Computed values

Within PBE, a two-dimensional (2D) nanosheet of LaLuTe6 is found to have a lattice parameter a of 4.360 Å, an average nearest-neighbor distance of 3.142 Å, a height difference Δz between the highest and lowest atoms of 9.328 Å, a d_min(Te–first shell) of 3.083 Å and a longest center-to-vertex distance in the Te coordination polyhedron of 3.414 Å. Within vdW-DF2, Zr3GeO8 (C2/m, #12) (on the lattice of Sn3GeO8) is found to have a harmonic mean of the directional hole effective masses of 2.058 m0. Within GFN1-xTB (tight binding), AlIn5P4As2 (P3m1, #156) (-1% biaxial strain in the (0001) plane) is found to have a cell volume per atom of 25 A^3/atom. Within PBE, Sn3TiS7Te (R3m, #160) (+1.5% biaxial strain in the (0001) plane) is found to have a total energy per atom referenced to zero strain of 2.039 meV per atom and a mean biaxial stress (tension positive) of 0.918 GPa. Within PET-OMAD-S (machine-learned potential), stumpflite (PtSb) is found to have a cell volume per atom of 21 A^3/atom. In the lab, it shows a volume of 20.10 Å³/atom (diffraction). GaInSeTe (Fmmm, #69) (+2.25% biaxial strain in the (001) plane) was studied in PBE, where its total energy per atom referenced to zero strain equals 4.145 meV per atom and its mean biaxial stress (tension positive) equals 1.057 GPa. Li2Cl3 (R-3c, #167) was studied in LDA, where its density ρ equals 2.337 g/cc, its average nearest-neighbor distance equals 2.415 Å, its lattice parameter a equals 5.633 Å, its c-axis lattice parameter equals 18.65 Å and its mean distance d_avg of the 6 nearest atoms from the Li site equals 2.436 Å. Within PBE+D3(BJ), ReMoSe4 (P-6m2, #187) (at 1 GPa) is found to have a relative volume variation of -1.865 %.